{"compound": "tetragonal PtCdSeTe", "space_group": "P4/mmm, #123", "method": "GGA-PBEsol", "D(E) averaged from about 0.2 eV below to about 0.2 eV above EF [states/eV per atom]": 0.385, "isotropic shear modulus μ (Hill approximation) [GPa]": 33.04, "VRH Young's modulus [GPa]": 89.14, "C11 [GPa]": 155.1, "C12 [GPa]": 115.2, "C13 [GPa]": 40.48}
{"compound": "MgCu2GeTe4", "space_group": "I-4", "method": "PET-OMat-S (machine-learned potential)", "heat of formation [eV atom⁻¹]": -0.27}
{"compound": "orthorhombic antimony sulfobromide", "space_group": "Pnma, #62", "method": "r2SCAN+rVV10", "hole effective mass (harmonic mean over directions) [m0]": 0.738}
{"compound": "trigonal YIn₅N₆", "space_group": "P3̄m1, #164", "method": "GW (G0W0@PBE)", "theoretical E_gap [eV]": 0.81}
{"compound": "Mg3ZnSi2O8", "space_group": "R-3m", "system": "+0.8% biaxial strain in the (0001) plane", "method": "GGA-PBE", "atomic volume [Å^3/atom]": 9.9}
{"compound": "tetragonal ordered Zn₀.₅Hg₀.₅I₂", "space_group": "P4̄m2, #115", "system": "uniaxially strained by -2.4% along [100], zero transverse strain", "method": "r2SCAN+rVV10", "strain energy [meV/atom]": 2.909, "uniaxial stress (+ tensile, − compressive) [GPa]": -1.054}
{"compound": "monoclinic YSc₂N₃", "space_group": "C2/c, #15", "method": "GGA-PBE", "remark": "doubtful: it includes the strain energy of another functional's geometry", "energy relative to the ordered Immm structure [meV/atom]": -0.176}
{"compound": "orthorhombic tin monoxide", "space_group": "Pmn2₁, #31", "system": "-1% uniaxial strain parallel to [001]", "experiment": "unstrained SnO (P4/nmm): volume = 18.13 Å³/atom (296 K, diffraction)", "method": "PET-OMAD-S+D3(BJ) (machine-learned potential)", "remark": "doubtful: it relaxed to a cell whose proportions differ from the given one's by over 8%", "atomic volume [Å^3/atom]": 16.4}
{"compound": "trigonal Hf₃V₂S₁₀", "space_group": "P3̄m1, #164", "method": "PBE+D3(BJ)", "remark": "doubtful", "D(E) averaged from about 0.4 eV below to about 0.4 eV above EF [states/eV per atom]": 0.341, "largest local magnetic moment (spin contribution) [μB]": 1.105}
{"compound": "cubic cesium bromide", "space_group": "Pm3̄m, #221", "system": "in the unit cell of CsI", "method": "PBEsol+D3(BJ)", "electron effective mass m* [m0]": 0.32}
{"compound": "Ag", "space_group": "Fm-3m", "method": "PBEsol+SOC", "Fermi-surface average of vF [10⁵ m/s]": 13.96}
{"compound": "orthorhombic titanium dioxide", "space_group": "Pnma, #62", "system": "+2% isotropic strain within the (010) plane", "experiment": "unstrained TiO2 (anatase, I41/amd): smallest direct gap = 3.5 eV", "method": "GFN1-xTB (tight binding)", "remark": "doubtful: it relaxed to a cell whose proportions differ from the given one's by over 8%", "theoretical Eg^dir [eV]": 2.217}
{"compound": "hexagonal ordered Ge₀.₅Si₀.₅O₂", "space_group": "P6̄m2, #187", "method": "MACE-MPA-0 (machine-learned potential)", "atomic volume [Å^3/atom]": 19.2}
{"compound": "TaWMo2S8", "space_group": "P-6m2", "method": "optB88-vdW", "remark": "doubtful: it includes the strain energy of another functional's geometry", "heat of formation [eV atom⁻¹]": -1.14}
{"compound": "hcp La", "space_group": "P63/mmc", "system": "+3% biaxial strain in the (0001) plane, other dimensions held", "method": "revPBE+SOC", "remark": "doubtful", "Fermi-surface average of vF [10⁵ m/s]": 3.485}
{"compound": "L10 MgIn", "method": "AM05", "minimum optical phonon frequency ω_min at the Γ point (imaginary modes negative) [cm-1]": 148.4}